We ran r²SCAN on W2Ga3Al4 intermetallic [C2/m, #12] and found that its plasma frequency is 3.11 eV, its Fermi velocity vF (rms) is 4.78 ×10⁵ m/s, its resistivity–mean free path product (ρλ) is 26.1 ×10⁻¹⁶ Ω m², its lowest free-carrier plasma energy is 2.90 eV, its largest principal value of ωp is 3.32 eV and its product of resistivity and electron mean free path along the most favourable axis is 23.9 ×10⁻¹⁶ Ω m².

We ran r2SCAN+rVV10 on La8SiSb5 [I-4, #82] and found that its plasma frequency is 1.96 eV, its Fermi velocity vF (rms) is 2.11 ×10⁵ m/s, its resistivity–mean free path product (ρλ) is 28.3 ×10⁻¹⁶ Ω m², its lowest free-carrier plasma energy is 1.64 eV, its largest principal value of ωp is 2.10 eV and its product of resistivity and electron mean free path along the most favourable axis is 24.9 ×10⁻¹⁶ Ω m².

We ran r²SCAN on PdRh2Te2 [Ibam] and found that its plasma frequency is 2.97 eV, its Fermi velocity vF (rms) is 4.73 ×10⁵ m/s, its resistivity–mean free path product (ρλ) is 28.2 ×10⁻¹⁶ Ω m², its lowest free-carrier plasma energy is 2.61 eV, its largest principal value of ωp is 3.29 eV and its product of resistivity and electron mean free path along the most favourable axis is 22.0 ×10⁻¹⁶ Ω m².

When Ba2Au3In2 intermetallic [C2/m, #12] is calculated with r²SCAN, the plasma frequency is 2.27 eV, the Fermi velocity vF (rms) is 3.78 ×10⁵ m/s, the resistivity–mean free path product (ρλ) is 39.8 ×10⁻¹⁶ Ω m², the lowest free-carrier plasma energy is 1.58 eV, the largest principal value of ωp is 3.05 eV and the product of resistivity and electron mean free path along the most favourable axis is 23.7 ×10⁻¹⁶ Ω m².

We ran r²SCAN on ScZn2In [Amm2] and found that its plasma frequency is 4.61 eV, its Fermi velocity vF (rms) is 6.77 ×10⁵ m/s, its resistivity–mean free path product (ρλ) is 16.3 ×10⁻¹⁶ Ω m², its lowest free-carrier plasma energy is 3.91 eV, its largest principal value of ωp is 5.32 eV and its product of resistivity and electron mean free path along the most favourable axis is 13.1 ×10⁻¹⁶ Ω m².

We ran r²SCAN on calcium silver oxide (CaAg6O8) [Fm-3m, #225] and found that its plasma frequency is 2.38 eV, its Fermi velocity vF (rms) is 2.66 ×10⁵ m/s and its resistivity–mean free path product (ρλ) is 24.1 ×10⁻¹⁶ Ω m².

We ran r²SCAN on lanthanum rhodium palladium germanide (La2Rh3PdGe4) [P-4m2, #115] and found that its plasma frequency is 3.84 eV, its Fermi velocity vF (rms) is 4.00 ×10⁵ m/s, its resistivity–mean free path product (ρλ) is 14.1 ×10⁻¹⁶ Ω m², its lowest free-carrier plasma energy is 2.39 eV, its largest principal value of ωp is 4.39 eV and its product of resistivity and electron mean free path along the most favourable axis is 10.8 ×10⁻¹⁶ Ω m².

We ran r²SCAN on platinum copper germanide (Pt2CuGe4) [R-3m, #166] and found that its plasma frequency is 5.96 eV, its Fermi velocity vF (rms) is 8.04 ×10⁵ m/s, its resistivity–mean free path product (ρλ) is 11.7 ×10⁻¹⁶ Ω m², its lowest free-carrier plasma energy is 4.88 eV, its largest principal value of ωp is 6.44 eV and its product of resistivity and electron mean free path along the most favourable axis is 10.2 ×10⁻¹⁶ Ω m².

We ran r²SCAN on lanthanum platinum tin silicide (La2Pt6SnSi) [Pmmn, #59] and found that its plasma frequency is 3.65 eV, its Fermi velocity vF (rms) is 4.55 ×10⁵ m/s, its resistivity–mean free path product (ρλ) is 18.5 ×10⁻¹⁶ Ω m², its lowest free-carrier plasma energy is 3.20 eV, its largest principal value of ωp is 4.09 eV and its product of resistivity and electron mean free path along the most favourable axis is 15.4 ×10⁻¹⁶ Ω m².

We ran r²SCAN on calcium iron arsenide (CaFe2As2) [I4/mmm, #139] and found that its plasma frequency is 1.33 eV, its Fermi velocity vF (rms) is 3.40 ×10⁵ m/s, its resistivity–mean free path product (ρλ) is 98.2 ×10⁻¹⁶ Ω m², its lowest free-carrier plasma energy is 1.30 eV, its largest principal value of ωp is 1.38 eV and its product of resistivity and electron mean free path along the most favourable axis is 94.4 ×10⁻¹⁶ Ω m². In experiments on it, the plasma energy is 1.86 eV (single crystal, in the basal plane, 300 K, ab-plane reflectance).

When In5Ga4Bi2 intermetallic [C2/m, #12] is calculated with r²SCAN, the plasma frequency is 4.77 eV, the Fermi velocity vF (rms) is 8.22 ×10⁵ m/s, the resistivity–mean free path product (ρλ) is 18.8 ×10⁻¹⁶ Ω m², the lowest free-carrier plasma energy is 4.07 eV, the largest principal value of ωp is 5.13 eV and the product of resistivity and electron mean free path along the most favourable axis is 16.5 ×10⁻¹⁶ Ω m².

When Mg3Pd intermetallic [Pnma, #62] is calculated with r²SCAN, the plasma frequency is 5.65 eV, the Fermi velocity vF (rms) is 7.87 ×10⁵ m/s, the resistivity–mean free path product (ρλ) is 12.9 ×10⁻¹⁶ Ω m², the lowest free-carrier plasma energy is 5.04 eV, the largest principal value of ωp is 5.96 eV and the product of resistivity and electron mean free path along the most favourable axis is 11.7 ×10⁻¹⁶ Ω m².

When SrNiIrAl5 [Imm2] is calculated with r²SCAN, the plasma frequency is 4.54 eV, the Fermi velocity vF (rms) is 6.09 ×10⁵ m/s, the resistivity–mean free path product (ρλ) is 15.2 ×10⁻¹⁶ Ω m², the lowest free-carrier plasma energy is 3.60 eV, the largest principal value of ωp is 5.41 eV and the product of resistivity and electron mean free path along the most favourable axis is 11.1 ×10⁻¹⁶ Ω m².

We ran r²SCAN on Rh5Zn6 [Immm] and found that its plasma frequency is 4.91 eV, its Fermi velocity vF (rms) is 5.07 ×10⁵ m/s, its resistivity–mean free path product (ρλ) is 11.5 ×10⁻¹⁶ Ω m², its lowest free-carrier plasma energy is 4.31 eV, its largest principal value of ωp is 5.43 eV and its product of resistivity and electron mean free path along the most favourable axis is 9.99 ×10⁻¹⁶ Ω m².

When La6As2PSe3 [C2/m, #12] is calculated with r2SCAN+rVV10, the plasma frequency is 3.77 eV, the Fermi velocity vF (rms) is 6.26 ×10⁵ m/s, the resistivity–mean free path product (ρλ) is 22.5 ×10⁻¹⁶ Ω m², the lowest free-carrier plasma energy is 3.61 eV, the largest principal value of ωp is 3.86 eV and the product of resistivity and electron mean free path along the most favourable axis is 21.3 ×10⁻¹⁶ Ω m².

When scandium platinum germanide (ScPt7Ge2) [I4/mmm, #139] is calculated with r²SCAN, the plasma frequency is 3.98 eV, the Fermi velocity vF (rms) is 6.11 ×10⁵ m/s, the resistivity–mean free path product (ρλ) is 20.9 ×10⁻¹⁶ Ω m², the lowest free-carrier plasma energy is 3.31 eV, the largest principal value of ωp is 4.28 eV and the product of resistivity and electron mean free path along the most favourable axis is 18.2 ×10⁻¹⁶ Ω m².

When CaLaPdAg [F-43m] is calculated with r²SCAN, the plasma frequency is 4.58 eV, the Fermi velocity vF (rms) is 5.52 ×10⁵ m/s and the resistivity–mean free path product (ρλ) is 13.2 ×10⁻¹⁶ Ω m².

When calcium iridium palladium phosphide (Ca2IrPdP2) [Pmc21, #26] is calculated with r²SCAN, the plasma frequency is 2.70 eV, the Fermi velocity vF (rms) is 2.95 ×10⁵ m/s, the resistivity–mean free path product (ρλ) is 22.2 ×10⁻¹⁶ Ω m², the lowest free-carrier plasma energy is 1.99 eV, the largest principal value of ωp is 3.47 eV and the product of resistivity and electron mean free path along the most favourable axis is 15.4 ×10⁻¹⁶ Ω m².

When barium aluminum germanide (Ba5Al5Ge) [P-6m2, #187] is calculated with r²SCAN, the plasma frequency is 2.20 eV, the Fermi velocity vF (rms) is 4.69 ×10⁵ m/s, the resistivity–mean free path product (ρλ) is 52.8 ×10⁻¹⁶ Ω m², the lowest free-carrier plasma energy is 1.93 eV, the largest principal value of ωp is 2.32 eV and the product of resistivity and electron mean free path along the most favourable axis is 49.0 ×10⁻¹⁶ Ω m².

When CaAu2Ga intermetallic [Pnma, #62] is calculated with r²SCAN, the plasma frequency is 3.43 eV, the Fermi velocity vF (rms) is 5.93 ×10⁵ m/s, the resistivity–mean free path product (ρλ) is 26.6 ×10⁻¹⁶ Ω m², the lowest free-carrier plasma energy is 2.40 eV, the largest principal value of ωp is 4.42 eV and the product of resistivity and electron mean free path along the most favourable axis is 17.2 ×10⁻¹⁶ Ω m².

When FeNiPdPt intermetallic [I-4m2, #119] is calculated with r²SCAN, the plasma frequency is 5.71 eV, the Fermi velocity vF (rms) is 4.20 ×10⁵ m/s, the resistivity–mean free path product (ρλ) is 9.42 ×10⁻¹⁶ Ω m², the lowest free-carrier plasma energy is 5.58 eV, the largest principal value of ωp is 5.94 eV and the product of resistivity and electron mean free path along the most favourable axis is 8.18 ×10⁻¹⁶ Ω m².

We ran r²SCAN on Mg2Zn3Ga2 [C2/m] and found that its plasma frequency is 6.68 eV, its Fermi velocity vF (rms) is 11.0 ×10⁵ m/s, its resistivity–mean free path product (ρλ) is 12.9 ×10⁻¹⁶ Ω m², its lowest free-carrier plasma energy is 4.71 eV, its largest principal value of ωp is 7.73 eV and its product of resistivity and electron mean free path along the most favourable axis is 10.2 ×10⁻¹⁶ Ω m².

When hafnium niobium nitride (HfNbN2) [Pbcm, #57] is calculated with r²SCAN, the plasma frequency is 3.72 eV, the Fermi velocity vF (rms) is 4.53 ×10⁵ m/s, the resistivity–mean free path product (ρλ) is 16.9 ×10⁻¹⁶ Ω m², the lowest free-carrier plasma energy is 1.72 eV, the largest principal value of ωp is 5.25 eV and the product of resistivity and electron mean free path along the most favourable axis is 8.89 ×10⁻¹⁶ Ω m².

When PrNiIn [P-62m] is calculated with r²SCAN, the plasma frequency is 3.27 eV, the Fermi velocity vF (rms) is 2.88 ×10⁵ m/s, the resistivity–mean free path product (ρλ) is 16.0 ×10⁻¹⁶ Ω m², the lowest free-carrier plasma energy is 2.80 eV, the largest principal value of ωp is 4.06 eV and the product of resistivity and electron mean free path along the most favourable axis is 10.2 ×10⁻¹⁶ Ω m².